DFT results

We ran r²SCAN on Sr3Mg (Pm-3m, cubic) and found that its volume is 46 Å³ per atom.
When V2O5 (Pmmn) is measured, the volume is 12.80 Å³/atom (292 K, diffraction). When divanadium pentoxide (V2O5) (C2, monoclinic) is calculated with r²SCAN, the volume is 12 Å³ per atom.
We ran r²SCAN+rVV10 on NaPt2S3 (R-3m, rhombohedral) and found that its volume is 20 Å³ per atom.
When DyAu2Al2 (P4/nmm, tetragonal) is calculated with r²SCAN, the volume is 19 Å³ per atom.
When ordered Hf0.5Ti0.5Cl2 (P1, triclinic) is calculated with r²SCAN+D4, the volume is 22 Å³ per atom.
We ran PBEsol on CaB5C (P4mm) and found that its volume is 9 Å³ per atom.
When Mg6SbAsN2 (P4/mmm, tetragonal) is calculated with HSE06, the volume is 16 Å³ per atom.
When Ca3Cd2 (P4/mbm, tetragonal) is calculated with r²SCAN, the volume is 32 Å³ per atom.